DFT results

[PBEsol] thallium indium disulfide-II: lattice constant a = 3.845 Å, lattice constant c = 21.97 Å, density = 6.791 g/cm³, mean distance to the nearest neighbour = 2.769 Å [experimental value: a = 3.819, c = 22.227 Å (diffraction)]
[PBE] TaNb₂Co₈Ni (space group No. 25): lattice constant a = 3.628 Å, lattice constant b = 3.655 Å, lattice constant c = 10.96 Å, density = 10.25 g/cm³, mean distance to the nearest neighbour = 2.564 Å
[PBE] CdAl₅ (space group No. 10): lattice constant a = 5.117 Å, lattice constant b = 2.892 Å, lattice constant c = 7.198 Å, density = 3.858 g/cm³, mean distance to the nearest neighbour = 2.837 Å, β of the conventional cell = 91.74 °
[PBE+U] LuEu₂Ni₇C₂ (space group No. 194): lattice constant a = 5.137 Å, lattice constant c = 14.31 Å
[rVV10] AlBN₂ (space group No. 187), at 2 GPa: lattice constant a = 2.871 Å, lattice constant c = 6.650 Å, density = 2.302 g/cm³, mean distance to the nearest neighbour = 1.657 Å, shortest distance from Al to its first shell of neighbours = 1.657 Å, longest distance from Al to its first shell of neighbours = 1.657 Å
[PBE] Dy₃Cr₂B₂C₃ (space group No. 139): lattice constant a = 3.565 Å, lattice constant c = 21.69 Å
[PBE] BaCaCd4Sb4 (space group P2/m), +3% uniaxial strain along [010]: lattice constant a = 7.852 Å, lattice constant b = 4.951 Å, lattice constant c = 8.202 Å, density = 5.803 g/cm³, mean distance to the nearest neighbour = 3.011 Å, shortest distance from Ca to its first shell of neighbours = 3.329 Å
[PBE] BiNb₂SbS₄ (space group No. 164): lattice constant a = 3.386 Å, lattice constant c = 17.42 Å, density = 6.190 g/cm³, mean distance to the nearest neighbour = 2.569 Å, shortest distance from Sb to its first shell of neighbours = 2.772 Å, longest distance from Sb to its first shell of neighbours = 2.772 Å
[PBEsol] Ni₃Tl₂S₂ (space group No. 166): lattice constant a = 5.419 Å, lattice constant c = 13.70 Å, density = 9.278 g/cm³, mean distance to the nearest neighbour = 2.318 Å, shortest distance from Tl to its first shell of neighbours = 2.709 Å, longest distance from Tl to its first shell of neighbours = 2.768 Å
[r2SCAN] CrOsO₆ (space group No. 127), +0.5% biaxial strain in the (001) plane: lattice constant a = 5.116 Å, lattice constant c = 7.333 Å, density = 5.851 g/cm³, mean distance to the nearest neighbour = 1.831 Å, shortest distance from O to its first shell of neighbours = 1.816 Å, longest distance from O to its first shell of neighbours = 1.870 Å
[PBEsol] KCsClI (space group P4/mmm), at 1 GPa: lattice constant a = 5.014 Å, lattice constant c = 6.724 Å, density = 3.284 g/cm³, mean distance to the nearest neighbour = 3.362 Å, shortest distance from Cl to its first shell of neighbours = 3.362 Å, longest distance from Cl to its first shell of neighbours = 3.546 Å
[PBE] Au₂Ni₃Sn₂ (space group No. 8), -2.4% uniaxial strain along [010]: lattice constant a = 11.82 Å, lattice constant b = 3.975 Å, lattice constant c = 5.391 Å, density = 11.33 g/cm³, mean distance to the nearest neighbour = 2.552 Å, shortest distance from Ni to its first shell of neighbours = 2.471 Å
[PBEsol] wurtzite cadmium sulphide (space group No. 186): lattice constant a = 4.125 Å, lattice constant c = 6.711 Å, density = 4.852 g/cm³, mean distance to the nearest neighbour = 2.522 Å, shortest distance from S to its first shell of neighbours = 2.522 Å, longest distance from S to its first shell of neighbours = 2.527 Å [experimental value: a = 4.135, c = 6.749 Å (wurtzite, from (10-10) surface unit mesh, LEED intensity analysis), density 4.9 g/cm³ (greenockite, 298 K, specific gravity)]
[PBE+U] SrFe₂As₂O₈ (space group No. 148): lattice constant a = 5.071 Å, lattice constant c = 22.98 Å
[PBEsol] SrMgHfTiO₆ (space group No. 216), at 4 GPa: lattice constant a = 7.852 Å, density = 5.958 g/cm³, mean distance to the nearest neighbour = 2.095 Å, shortest distance from O to its first shell of neighbours = 1.912 Å, longest distance from O to its first shell of neighbours = 2.014 Å, change in volume = -2.071 %
[PBEsol] Fe₃Co₃Zn₂C₂ (space group No. 99): lattice constant a = 3.706 Å, lattice constant c = 7.418 Å, density = 8.133 g/cm³, mean distance to the nearest neighbour = 2.000 Å, shortest distance from C to its first shell of neighbours = 1.844 Å, longest distance from C to its first shell of neighbours = 1.865 Å
[PBEsol] ordered Hf₀.₅Ti₀.₅O₂ (space group No. 113), +2.4% biaxial strain in the (001) plane: lattice constant a = 4.824 Å, lattice constant c = 6.077 Å, density = 6.819 g/cm³, mean distance to the nearest neighbour = 1.967 Å, shortest distance from O to its first shell of neighbours = 1.921 Å, longest distance from O to its first shell of neighbours = 2.106 Å [experimental value: unstrained Hf0.5Ti0.5O2 (Pbcn): density 7.21 g/cm³]
[PBEsol] IGZO (space group No. 160), -0.5% uniaxial strain along [11-20]: lattice constant a = 3.319 Å, lattice constant c = 25.84 Å, density = 6.369 g/cm³, mean distance to the nearest neighbour = 1.984 Å, shortest distance from Zn to its first shell of neighbours = 1.971 Å, longest distance from Zn to its first shell of neighbours = 1.995 Å [experimental value: InGaZnO4 (R-3m): density 6.1 g/cm³ (single crystal, epitaxial film, X-ray reflectivity)]
[PBE] Li₄Cd₂CS₂ (space group No. 123), at 1.5 GPa: lattice constant a = 4.490 Å, lattice constant c = 6.852 Å, density = 3.951 g/cm³, mean distance to the nearest neighbour = 2.299 Å, mean distance from the Li site to its first shell of neighbours = 2.777 Å
[PBE] Mg4NdNi (space group Cmmm): lattice constant a = 13.48 Å, lattice constant b = 20.15 Å, lattice constant c = 3.939 Å
[PBE] K2AgAlCl6 (space group Fm-3m): lattice constant a = 10.14 Å, density = 2.710 g/cm³, mean distance to the nearest neighbour = 2.635 Å
[rev-vdW-DF2] orthorhombic palladium disulfide: lattice constant a = 5.511 Å, lattice constant b = 5.588 Å, lattice constant c = 7.384 Å, density = 4.981 g/cm³, mean distance to the nearest neighbour = 2.183 Å [experimental value: a = 5.46, b = 5.541, c = 7.531 Å (powder, on the paper's own axes), density 4.71 g/cm³ (orthorhombic)]
[PBE] raspite (PWO) (space group No. 14), +0.5% uniaxial strain along [100]: lattice constant a = 5.726 Å, lattice constant b = 5.073 Å, lattice constant c = 13.91 Å, density = 7.944 g/cm³, mean distance to the nearest neighbour = 1.943 Å, shortest distance from W to its first shell of neighbours = 1.792 Å [experimental value: PbWO4 (P21/c): a = 5.566 Å (single crystal, single-crystal X-ray diffraction, on the paper's own axes); unstrained PbWO4 (monoclinic, P21/c): density 8.46 g/cm³]
[PBE+D3(BJ)] SnPtS4 (space group P2/m): lattice constant a = 5.299 Å, lattice constant b = 3.628 Å, lattice constant c = 6.251 Å, density = 6.108 g/cm³, mean distance to the nearest neighbour = 2.428 Å, β of the conventional cell = 90.77 °